GaInCuPSe2 (Imm2) was studied in DD-r2SCANH with spin-orbit coupling, where its calculated band gap equals 0.80 eV.

Within HSE06, TiZn2GeN4 (I-4) is found to have a calculated band gap of 3.99 eV.

Within HSE06, CdBi3Ge3As5O24 (P3) is found to have a calculated band gap of 3.55 eV.

Cs2CaGeCl6 (Fm-3m) was studied in HSE06, where its calculated band gap equals 4.71 eV.

Ba(IO3)2·H2O (P-1) was studied in DD-r2SCANH with spin-orbit coupling, where its calculated band gap equals 6.51 eV.

InNaS2 (R-3m) was studied in HSE06, where its calculated band gap equals 2.80 eV. Experimentally, InNaS2 (R-3m) has a band gap of 2.3 eV.

Rb4Re2O9 (P21) was studied in r2SCAN0, where its calculated band gap equals 4.58 eV.

Mn3Pb9O16 (P-4n2) was studied in r2SCAN, where its calculated band gap equals 1.25 eV.

Pb2GeS4 (P21) was studied in DD-r2SCANH with spin-orbit coupling, where its calculated band gap equals 2.27 eV. In experiments on Pb2GeS4 (α, monoclinic, P21/c), the band gap is 2.29 eV.

Within r2SCAN+rVV10, GaInSe3 (Cc) is found to have a calculated band gap of 1.30 eV.

BiAu3La3Sb3 (R3c) was studied in HSE06, where its calculated band gap equals 0.88 eV.

Within r2SCAN, HgTe5 (P3221) is found to have a calculated band gap of 1.16 eV.

Within HSE06, Ti4Hg3SrO12 (C2/m) is found to have a calculated band gap of 2.99 eV.

Within r2SCAN, ScHfN2 (Pmmn) is found to have a calculated band gap of 0.00 eV.

CdSb2 (I4122) was studied in HSE06, where its calculated band gap equals 0.41 eV.

CsSbSe4 (P-1) (start: r²SCAN) was studied in GW (G0W0@r2SCAN), where its calculated band gap equals 2.03 eV.

Al2MgTe4 (R-3m) was studied in HSE06, where its calculated band gap equals 1.43 eV.

Zn2MgO3 (Cmc21) was studied in TASK, where its calculated band gap equals 3.20 eV. Measurements on Zn2MgO3 (alloy, P63mc) find a band gap of 3.99 eV (film, optical transmission).

Within an optimally tuned hybrid with spin-orbit coupling, CuN3 (I41/amd) is found to have a calculated band gap of 2.41 eV. Experiment gives CuN3 (I41/a) a band gap of 4.17 eV.

Within DD-r2SCANH, AlSi2P (R3m) is found to have a calculated band gap of 1.48 eV.

AlAgSrSb2 (P3m1) was studied in HSE06, where its calculated band gap equals 0.00 eV.

Within HSE06, CsScSe2O6 (Pnma) is found to have a calculated band gap of 5.83 eV. In the lab, it shows an optical gap of 5.2 eV (298 K, UV-vis diffuse reflectance).

V2O5 (P4/n) was studied in DD-r2SCANH, where its calculated band gap equals 3.01 eV. Experimentally, V2O5 (Pmmn) has a band gap of 2.1 eV.

BaIn4Te7 (Pmn21) was studied in HSE06, where its calculated band gap equals 1.57 eV.